Calculated properties

* Zr2I5Br [Amm2]: rVV10 formation energy -1.4 eV/atom
* rhombohedral Ag₃KRb₂Sb₂ [R3̄m, no. 166]: PBEsol hole mass (harmonic mean over directions) 0.695 m_e, shear modulus (Hill average) 7.69 GPa, Young's modulus (Hill average) 20.46 GPa, elastic constant C11 34.17 GPa, elastic constant C12 11.97 GPa
* Sn3Cl4Br2 [P-3m1]: SCAN+rVV10 hole mass (harmonic mean over directions) 1.842 m_e
* monoclinic Nb₃Ba₂O₈ [C2/m, no. 12], constrained to the Ba₂Ir₃O₈ lattice: PBEsol density of states within about 0.4 eV of the Fermi level 0.427 states/eV per atom
* rhombohedral MoTa₄ [R3̄m, no. 166]: LDA density of states within about 0.2 eV of the Fermi level 1.080 states/eV per atom
* calcite-type iron borate [R3̄c, no. 167]: TPSS (remark: doubtful) mean electron effective mass 2.48 m_e
* MgSiO3 [P21/c], +3% biaxial strain in the (100) plane: PBEsol (remark: without LO-TO splitting) highest zone-center phonon frequency 1095 cm-1; vs measured: unstrained MgSiO3 (R-3): highest zone-centre phonon 802 cm⁻¹ (powder, 293 K, Raman spectroscopy)
* monoclinic VMgF₆ [C2/m, no. 12], C2/m ordered phase, 100% dissimilar pairs: HSE06 lattice constant a 9.193 Å, lattice constant b 5.443 Å, lattice constant c 5.290 Å, density 2.898 g/cm³, mean distance to the nearest neighbour 1.851 Å